| compound | symmetry | system | functional | remark | result | measured |
|---|---|---|---|---|---|---|
| zeta′-Au₅Sn | - | at a pressure of 20 GPa | OFR2 | - | volume 16.2 Å³/atom | Au5Sn (R32) at ambient pressure: volume 17.88 Å³/atom (diffraction) |
| Y3Au2Ga | P4/mmm | +0.75% uniaxial strain along [100] | HSE12s+SOC | - | density of states within about 0.2 eV of the Fermi level 0.462 states/eV per atom; energy relative to the unstrained cell 0.430 meV/atom; uniaxial stress, positive in tension 0.624 GPa | - |
| HfZnGa2 | P4/mmm | - | LDA | - | bulk modulus 127 GPa | - |
| LiMgP | #166 | - | PBEsol+D3(BJ) | - | volume 17.2 Å³/atom | - |
| Ga₄In₂PSb₅ | #156 | +2.4% equibiaxial strain in (112̄0), other strain components zero | PBEsol | - | lowest optical phonon at the zone centre (negative if imaginary) 26.38 cm⁻¹ | - |
| SrCu2Te2 | I4/mmm | -2.4% uniaxial strain along [100] | r2SCAN | without LO-TO splitting | top optical phonon 144 cm-1 | - |
| Nb2PtCu | I4/mmm | - | PET-OMat-S (machine-learned potential) | - | bulk modulus 181 GPa | - |
| BaPdO₃ | #186 | - | PBEsol | without LO-TO splitting | top optical phonon 600 cm-1 | - |
| CdZn3Se3Te | R3m | - | HISS | - | computed smallest direct gap 2.175 eV; hole mass (harmonic mean over directions) 0.315 m_e; shear modulus (Hill average) 25.79 GPa; Young's modulus (Hill average) 67.60 GPa; elastic constant C11 101.1 GPa; elastic constant C12 43.66 GPa | - |
| V₃NbRu₂ | #123 | - | PET-OMAD-S (machine-learned potential) | - | volume 13.7 Å³/atom | - |
| wurtzite BP | - | uniaxial [0001] strain of -2.4% | QSGW | - | computed band gap 1.97 eV | unstrained BP (F-43m): band gap 2.0 eV (300 K) |
| Au3Cu | Pm-3m | +2% biaxial strain in the (110) plane | r2SCAN | without LO-TO splitting | top optical phonon 161 cm-1 | - |